| crystal | space group | case | functional | remark | result | experiment |
|---|---|---|---|---|---|---|
| TaYO4 | Pmma | - | PET-OMAD-S (machine-learned potential) | - | volume 22.0 Å³ per atom | TaYO4 (P2/c): volume 12.25 Å³/atom (diffraction) |
| ZrNbN2 | Imma | - | DFT-r2SCAN | - | formation energy -1.57 eV per atom | - |
| ordered Al0.75Ga0.25As | P-43m | - | GW (G0W0 from PBEsol) | - | theoretical smallest direct gap 1.836 eV | Al0.75Ga0.25As (alloy, F-43m): smallest direct gap 2.42 eV (300 K, Schottky barrier photoresponse) |
| ordered In1.5Ga0.5S3 | R3 | +3% biaxial strain in (0001), no Poisson relaxation | HSEsol | - | theoretical band gap 0.76 eV | - |
| GaScO3 | R32 | same cell size and shape as InGaO3 | DFT-PBE | - | lowest optical phonon at the zone centre (negative if imaginary) 136.3 cm⁻¹ | - |
| AlGa4InP6 | R3 | (0001) biaxial strain, ε = +2% | DFT-PBEsol | doubtful | mean electronic relative permittivity 10.43; long-wavelength refractive index (mean over directions) 3.229 | - |
| TiCaLiH6 | F-43m | same cell size and shape as LiSrTiH6 | DFT (LDA) | - | largest spin moment on one atom 0.693 μB | - |
| SnSi2CGe2 | I-4m2 | (001) biaxial strain, ε = -0.8% | DFT-r2SCAN | - | mean in-plane stress, positive in tension -1.187 GPa | - |